Calculated properties

crystal & symmetry & system & experiment & functional & remark & result \\
\hline
HfTi4NbN6 & P4/mmm & - & - & r2SCAN & - & density of states within about 0.4 eV of the Fermi level 0.409 states/eV per atom \\
IrSi & P2$_{1}$/c & (010)-oriented surface, 6.8 Å thin film & IrSi (Pnma): work function 5.08 eV (photoemission in UHV) & HSE06 & - & work function 4.9 eV \\
SrAlO$_{3}$ & Pm$\bar{3}$m & - & - & HSE06 & - & volume 11 Å³/atom \\
SnSTe & R3m & neutral vacancy on the S sublattice (VS) (site 1 of 2), relative to the pure elements, supercell of 24 atoms & - & LDA & doubtful: it includes the strain energy of another functional's geometry & formation energy 1.5 eV \\